Simulation summary

According to DFT (r2SCAN), RuCoTa₂ in Fm3̄m, No. 225 has a volume of 15.2 Å³ per atom. At the optB86b-vdW level, AcPtSb in F-43m shows a volume of 28.7 Å³ per atom. According to DFT (r2SCAN), half-Heusler TiIrSb in F-43m has a volume of 19.3 Å³ per atom. According to DFT (r2SCAN), Sn₂Ti₆N in P3̄m1, No. 164 has a volume of 16.1 Å³ per atom. At the r²SCAN+rVV10 level, La₂NaCsO₄ in Pm, No. 6 shows a volume of 20.0 Å³ per atom. According to DFT (r2SCAN), Be₂Nb₃TaB₂ in Pmm2, No. 25 has a volume of 12.2 Å³ per atom. At the DFT (PBE) level, WCrCa₂O₆ in P2₁/c, No. 14 shows a volume of 11.5 Å³ per atom. At the DFT (r2SCAN) level, silicon nitride (Si₃N₄) in P2/m, No. 10 shows a volume of 11.2 Å³ per atom. In experiments on Si3N4 (P63/m), the volume is 10.40 Å³/atom (295 K, diffraction).